First-principles data

1. Cr3Si-type AlNb₃, point defect Hf(Nb), 1 out of 24: optB88-vdW density of states within about 0.4 eV of the Fermi energy 1.214 states/eV per atom
2. cubic TiSrO₃ in Pm3̄m, no. 221, point defect Nb(Ti), 1 out of 7: mBJ calculated maximum gap around the Fermi energy 2.961 eV, calculated E_LUMO − E_HOMO 0.000 eV [experimental value: undoped TiSrO3 (Pm-3m): band gap 3.2 eV (powder, photoelectrochemical photocurrent spectrum)]
3. ordered Mg₀.₅Zn₀.₅Se in R3m, no. 160: HSE06@PBE calculated maximum gap around the Fermi energy 2.638 eV, calculated E_LUMO − E_HOMO 2.638 eV
4. TaAgS₃(110) slab in Cmcm, no. 63, d_slab = 13.2 Å: rev-vdW-DF2 (remark: doubtful: the gap is so narrow that the bands may be crossed or inverted) calculated bandgap 0.06 eV